Calculated properties

compound  space group  system  functional  remark  result  expt.
Hf$_{2}$W$_{2}$N$_{3}$  Imm2  -3% (010) biaxial strain  MACE-MPA-0 (machine-learned potential)  -  volume 11.7 Å3/atom  -
NiAu2Cu5  Pmmm  -  MS2  -  density of states within about 0.2 eV of the Fermi energy 0.383 states/eV per atom  -
chalcopyrite CuBSe$_{2}$  -  -0.5% (100) biaxial strain  PBEsol  -  hole effective mass (harmonic mean over directions) 0.332 mₑ; median optical transition energy E$_{med}$ 4.509 eV; E(ε) − E(0) 0.399 meV per atom; ⟨σ$_{∥}$⟩ (tension positive) -0.739 GPa  -
W$_{5}$V$_{3}$  Cmmm  -  v2-sregTM  doubtful  density of states within about 0.2 eV of the Fermi energy 0.619 states/eV per atom  -
Sr$_{2}$Zn$_{4}$GeSi$_{3}$  P$\bar{4}$m2  +2% (001) biaxial strain  r2SCAN  -  density of states within about 0.2 eV of the Fermi energy 0.225 states/eV per atom; E(ε) − E(0) 6.423 meV per atom; ⟨σ$_{∥}$⟩ (tension positive) 2.501 GPa  -
AcCd2BiO6  R3  -1.2% biaxial strain in the (0001) plane  r2SCAN  -  volume 15.2 Å3/atom  -
dicobalt arsenide (Co$_{2}$As)  I4/mmm  -  PBEsol  -  K$_{0}$ 206 GPa  -
Ag$_{8}$Pd  P$\bar{3}$m1  -  LAK  doubtful: it includes the strain energy of another functional's geometry  heat of formation 0.04 eV per atom  -
ScMnSn  Pnma  -  r2SCAN  -  density of states within about 0.4 eV of the Fermi energy 0.679 states/eV per atom; maximum local spin moment 3.659 μ_B  -
MnAs$_{2}$O$_{6}$  P$\bar{3}$1m  -  HSE06  -  total magnetic moment per atom 0.56 μB/atom  -
Ag$_{3}$HfH$_{7}$  Fmm2  -  HSE06  -  calculated smallest valence-to-conduction band gap at the same k-point 2.087 eV  -
TiMo$_{3}$  Immm  -  r2SCAN  -  density of states within about 0.2 eV of the Fermi energy 0.623 states/eV per atom; average Fermi velocity 5.266 10⁵ m/s  -
Mn3AlTe6  Pm  at 4.5 GPa  PBEsol  -  volume 23.0 Å3/atom  -
CsTlIn$_{2}$ICl$_{3}$  P1  P1 site ordering, fraction of unlike pairs = 45%  PET-MAD-S 1.6 (machine-learned potential)  -  v$_{t}$ (polycrystal) 0.999 km s⁻¹; Debye temperature Θ$_{D}$ from the average sound velocity 100.1 K  -
NbSnTeS2Se  Cm  -  PBEsol+DMFT  -  largest persistent d-electron local moment in the paramagnet 0.170 μ_B; largest instantaneous d-electron local moment 1.693 μ_B; quasiparticle mass enhancement 1/Z 1.091  -
ThCr$_{2}$Ge$_{2}$  I4/mmm  -  optB86b-vdW  -  calculated E$_{g}$ 0.00 eV  -
SiGe4  R-3m  at 3 GPa  HSE06  -  calculated smallest valence-to-conduction band gap at the same k-point 1.167 eV  Si0.2Ge0.8 (hexagonal (lonsdaleite, 2H) random alloy, P63/mmc): band gap 0.57 eV (nanostructure, 4 K, photoluminescence)
ruthenium tetraoxide (RuO$_{4}$)  C2/c  +2% (001) biaxial strain  HSE06+D3  -  length of lattice vector a 9.591 angstrom; b lattice parameter 4.607 angstrom; c lattice constant 8.578 angstrom; ρ$_{calc}$ 3.246 g/cm³; avg. NN distance r$_{NN}$ 1.670 angstrom; min. O–1NN distance 1.670 angstrom  unstrained RuO4 (monoclinic, C2/c): density 3.29 g/cm³ (298 K)
L12 VRh$_{3}$  -  -  MS-PBEl  -  volume 13.4 Å3/atom  volume 13.66 Å³/atom (diffraction)
SnZnS$_{2}$  P$\bar{3}$m1  -  PBEsol  -  isotropic shear modulus μ (Hill approximation) 28.83 GPa; Hill-averaged Young's modulus 76.25 GPa; stiffness matrix element C11 102.0 GPa; stiffness matrix element C12 39.35 GPa; stiffness matrix element C13 54.81 GPa; stiffness matrix element C33 166.8 GPa  -
Mg$_{6}$SnAl  P4/mmm  +1% (100) biaxial strain  SevenNet-0 (machine-learned potential)  -  volume 22.0 Å3/atom  -
FeCo2Ni2  R3m  -0.75% biaxial strain in the (0001) plane  HSE06  -  density of states within about 0.2 eV of the Fermi energy 0.301 states/eV per atom; spin polarization ratio near the Fermi energy -30.04 %; maximum local spin moment 3.158 μ_B  -
Ti$_{3}$FeCu  Fmmm  -  EAM (force field)  -  volume 15.9 Å3/atom  -
Mg$_{2}$CdZnTe$_{4}$  Cm  uniaxially strained by -1% along [001]  TPSSh  -  calculated E$_{g}$ 2.22 eV  -